Simulation summary

At the r2SCAN level, a neutral Hf vacancy in HfFe4Pt [F-43m] (24-atom cell) shows an average outward relaxation of the first-neighbor shell around the defect of -0.031 Å and a largest atomic shift in the host crystal of 0.035 Å.
According to PET-OMAD-S+D3(BJ) (machine-learned potential), tetragonal NaLiAl₂Se₄ [I-4] (remark: doubtful: it relaxed to a cell whose proportions differ from the given one's by over 8%) has a speed of sound (shear waves, polycrystal) of 1.428 km/s and a Θ_D (elastic) of 168.5 K.
According to PBEsol+DMFT, the (100) face of tetragonal ZrRhCuSi₂ [I-4m2] (slab thickness = 3.7 Å) has a largest long-lived d-shell local moment in the paramagnetic state of 0.056 μ_B, a maximum equal-time d-shell moment of 1.147 μ_B and a quasi-particle mass in units of the bare band mass of 1.027.
According to PBEsol+U+SOC, tetragonal EuFe₂P₂ [I4/mmm] has a net spin moment of 1.39 Bohr magnetons per atom. As measured, it has a net moment of 1.34 μB/atom (roughly, at 2 K, by magnetisation, on a polycrystal).
According to HSE06, a neutral Pd vacancy (next to 8 Pd and 4 Ta) in monoclinic TaPd₇ [C2/m] (periodic cell with 32 atoms) has an electronic density of states near the Fermi level (within about 0.4 eV) of 0.318 states/eV per atom.
At the r2SCAN level, Al substituting for Ni (site 2 of 5) in Mn2CoPtNi8 [P2/m] (6.25% Al) shows an electronic density of states near the Fermi level (within about 0.4 eV) of 0.781 states/eV per atom, a spin polarization around the Fermi energy of -49.97 %, a total spin magnetic moment of the cell of 29.04 μ_B and a largest local magnetic moment (spin contribution) of 3.647 μ_B.
At the DD-r2SCANH level, a K dopant on a Nb site in cubic pyrochlore Ca₂Nb₂O₇ (site fraction 1/8) shows a calculated largest gap near E_F of 2.342 eV, a calculated electronic gap between occupied and empty levels of 1.178 eV, a total spin magnetic moment of the cell of 4 μ_B and a largest local magnetic moment (spin contribution) of 0.823 μ_B. As measured, undoped Ca2Nb2O7 (phase not stated) has a band gap of 4.3 eV (powder).
At the r2SCAN level, a neutral Ag vacancy (next to 7 Ag and 6 Cu) in monoclinic Ag₅Cu₆Al [Cm] (periodic cell with 36 atoms) shows an average outward relaxation of the first-neighbor shell around the defect of -0.027 Å and a largest atomic shift in the host crystal of 0.102 Å.
At the TASK level, the (100) face of orthorhombic Cd₂STe [Pmn2₁] (slab thickness = 13.1 Å) shows an ionization potential of 5.86 eV.
At the SevenNet-0 (machine-learned potential) level, Br substituting for S (next to 2 Sn and 1 Zr) in a sheet of ZrSnS2Te2 (1 in 12) shows a substitutional energy of -0.55 eV.
According to HSE06, a S dopant on a F site in monoclinic RbCl₂F [Cm] (site fraction 1/9) (remark: doubtful: it relaxed to a cell whose proportions differ from the given one's by over 8%) has a substitutional energy of 3.19 eV.
At the SOGGA level, tetragonal WPd₅Cu₄ [P4/mmm] shows a calculated E_g of 0.00 eV.
According to HSE06, a neutral O interstitial in Nb10Sn7 [P-31m] (34-atom cell, Sn-rich) (remark: doubtful: it includes the strain energy of another functional's geometry) has a ΔE_f of -1.97 eV.
At the vdW-DF3-opt2 level, the (0001) surface of Ag4CuS2 [R-3m] (21.3 Å film) shows an electron work function of 4.88 eV.
At the r2SCAN level, monoclinic YAu₃Ga₂ [C2/m] shows a mean atomic volume of 18.9 Å3/atom.
According to r2SCAN+rVV10, orthorhombic Fe₂NiPt₄In [Fmmm] has a net spin moment of 1.04 Bohr magnetons per atom.
At the HSE06 level, hexagonal IrB₃ [P6₃/mmc] shows an electronic density of states near the Fermi level (within about 0.2 eV) of 0.316 states/eV per atom.
According to r2SCAN, monoclinic MgIrP [P2₁/c] has a unit-cell edge length a of 5.336 Å, a b of 5.174 Å, a c-axis length of 7.510 Å, a theoretical density of 8.854 g/cm3, an average distance from each atom to its closest neighbor of 2.444 Å and a cell angle beta (conventional cell) of 116.4 deg.
According to r2SCAN, a Pd dopant on an Au site in orthorhombic V₅Au [Cmmm] (site fraction 1/4) has a substitutional energy of -0.31 eV.
At the HSE06 level, Cl at a substitutional site (site 2 of 2) in graphite (C) [P6₃/mmc] (doped with 1.56% chlorine) shows a calculated electronic gap between occupied and empty levels of 0.000 eV.
At the r2SCAN level, a Br dopant on a B site (site 2 of 3) in tetragonal YB₄ [P4/mbm] (doped with 6.25% bromine) shows an electronic density of states near the Fermi level (within about 0.4 eV) of 0.207 states/eV per atom.
According to MACE-MPA-0 (machine-learned potential), CdHg2Te3 [Cc] has a mean atomic volume of 36.9 Å3/atom.
According to HSE06, GeAs5 [C2/m] has an E_f of 0.17 eV per atom.
At the HSEsol level, the (101) face of tetragonal Sr₂BiF₂ [I4/mmm] (slab thickness = 15.5 Å) (remark: doubtful: it includes the strain energy of another functional's geometry) shows a surface energy γ of 0.60 J/m².